Simulation summary

compound & space group & system & theory & atomic volume [Å3/atom] & lab value \\
\hline
Cd$_{2}$SeTe & P3m1, No. 156 & - & r2SCAN & 32.0 & - \\
TiCu$_{2}$Al & Fm$\bar{3}$m, No. 225 & - & PBEsol & 13.2 & volume = 13.66 Å³/atom (diffraction) \\
Ca$_{2}$Ga$_{2}$O$_{5}$ & Ima2, No. 46 & under uniaxial strain of +2.4% in the [010] direction & PET-OMAD-S (machine-learned potential) & 12.1 & - \\
GeSi$_{7}$ & R$\bar{3}$m, No. 166 & - & GFN1-xTB (tight binding) & 22.2 & - \\
ZnAl$_{2}$GeO$_{6}$ & P$\bar{3}$m1, No. 164 & - & SevenNet-l3i5+D3(BJ) (machine-learned potential) & 10.8 & - \\
CoNi$_{4}$Ag$_{3}$ & P4mm, No. 99 & (100) in-plane biaxial strain of -1.5% & PBEsol & 12.6 & - \\
Zn$_{2}$In$_{2}$S$_{5}$ & R3m, No. 160 & - & SevenNet-l3i5+D3(BJ) (machine-learned potential) & 22.0 & volume = 22.00 Å³/atom (diffraction) \\
C$_{4}$H$_{10}$N$_{4}$Se$_{2}$ & P$\bar{1}$, No. 2 & at a pressure of 4 GPa & rVV10 & 8.9 & - \\
Zr$_{4}$Te$_{5}$S$_{3}$ & Cm, No. 8 & - & rVV10 & 28.8 & - \\
Y$_{4}$SeTe$_{5}$ & C2/m, No. 12 & (010) in-plane biaxial strain of +2.4% & MACE-MPA-0 (machine-learned potential) & 35.8 & - \\
GaAl$_{6}$NAs$_{6}$ & Cm, No. 8 & under uniaxial strain of -2.4% in the [100] direction & MACE-MPA-0 (machine-learned potential) & 21.1 & - \\
wurtzite InN & - & - & r2SCAN & 15.6 & volume = 15.39 Å³/atom (diffraction) \\